First-principles data

fcc calcium metal (Fm-3m, #225) | MEAM (force field) | average volume per atom 43.4 Å³ per atom [observed: volume 43.63 Å³/atom (299 K, diffraction)]
Cd2SeTe (R3m) | MACE-MPA-0 (machine-learned potential) | average volume per atom 33.4 Å³ per atom
AuCu3Sn4 (P-3m1, #164), Ge on the Sn site (next to 3 Au and 3 Cu), doped with 25% germanium | r2SCAN | electronic DOS in a window of about ±0.4 eV centered on the Fermi energy 0.319 states/eV per atom
ZnInAlO4 (R3m, #160) | HSE03 | calculated largest gap near EF 3.216 eV | calculated HOMO-LUMO energy gap ΔEHL 3.216 eV